Computed values

monoclinic CaTiGe₂O₇ in C2, -0.5% biaxial strain parallel to (001) by MACE-MPA-0 (machine-learned potential) => ΔE vs. the undeformed cell 0.342 meV per atom, mean in-plane stress σ_∥ (positive = tensile) -0.855 GPa
RuAuNi4Si6 in Pmm2 by GGA-PBEsol => mean density of states in a window of roughly ±0.4 eV centred on E_F 0.296 states/eV per atom, polycrystalline shear modulus in the Voigt-Reuss-Hill approximation 79.91 GPa, Young's modulus (Voigt–Reuss–Hill average) 209.3 GPa, Poisson's ratio from the Hill-averaged bulk and shear moduli 0.310, polycrystalline longitudinal sound velocity 6.081 km s⁻¹, aggregate shear-wave velocity V_S 3.193 km s⁻¹
LuNiGa5 in P4/mmm, +1.5% biaxial strain in the (001) plane by PBEsol+DMFT => largest lasting magnetic moment of any d shell in the paramagnetic regime 0.030 μ_B, maximum instantaneous local moment of a d shell 0.989 μ_B, ratio of the quasiparticle effective mass to the band mass 1.051
tetragonal TaIrNi₂ in P4/mmm by HSE12s => elastic-constant Debye temperature T_D 397.8 K
orthorhombic ZrCrSb in Pnma, uniaxially strained by +1.6% along [010] by GGA-PBEsol => average volume per atom 18.8 Å³/atom
hexagonal Ca₄Nb₂O₉ in P6₃/m by SevenNet-l3i5 (machine-learned potential) => lowest zone-center optical phonon frequency (negative if imaginary) -71.25 1/cm
C4H10N2O4 in P21/c by r²SCAN (remark: doubtful: it includes the strain energy of another functional's geometry) => ΔE_f -0.64 eV atom⁻¹ [measured: formation enthalpy -528.4 kJ/mol for C2H5NO2, or -0.5476 eV/atom (298.15 K, Active Thermochemical Tables evaluation)]
hexagonal TaRuCo in P6₃/mmc by r²SCAN => ΔE_f -0.24 eV atom⁻¹
L12 TiCo₃, +1.5% strain along [111], no Poisson relaxation by DFT-LDA => magnetization M 0.01 μB/atom
tetragonal Fe₃SnCd₂ in P4/mmm, same cell size and shape as Fe₃GaCd₂ by DFT-LDA (remark: doubtful: it relaxed to a cell whose proportions differ from the given one's by over 8%) => mean density of states in a window of roughly ±0.2 eV centred on E_F 1.257 states/eV per atom, spin polarization ratio near the Fermi energy -73.71 %, maximum atom-resolved spin moment 2.370 μ_B, E_MCA (positive: easy axis, negative: easy plane) -0.107 meV per atom, MCA energy density (+ easy axis, − easy plane) -1.268 MJ/m³, atomic orbital magnetic moment (most magnetic element) 0.058 μ_B
ZnSiPBi in Cc by MACE-MPA-0 (machine-learned potential) => lowest zone-center optical phonon frequency (negative if imaginary) 48.90 1/cm
tetragonal La₂Y₂In₂O in I4/mmm by HISS => mean density of states in a window of roughly ±0.2 eV centred on E_F 0.216 states/eV per atom, polycrystalline shear modulus in the Voigt-Reuss-Hill approximation 43.54 GPa, Young's modulus (Voigt–Reuss–Hill average) 106.7 GPa, elastic tensor component C11 128.5 GPa, elastic tensor component C12 50.64 GPa, elastic tensor component C13 29.59 GPa
rhombohedral MnFeCo₄Ga₂ in R-3m, R-3m ordered phase, 50% dissimilar pairs by r²SCAN => crystal density 8.721 g/cc, mean NN distance 2.450 Å, lattice parameter a 4.017 Å, c 39.73 Å
monoclinic In₂Cu₂Hf₂Se₅S in Pm, +3% strain along [100], no Poisson relaxation by HSE => calculated direct gap E_g,dir 1.073 eV
trigonal NbMn₈Ru₃ in P3m1 by HSEsol => mean density of states in a window of roughly ±0.4 eV centred on E_F 0.735 states/eV per atom
RbIrF6 in R-3m by GGA-PBEsol => magnetization M 0.25 μB/atom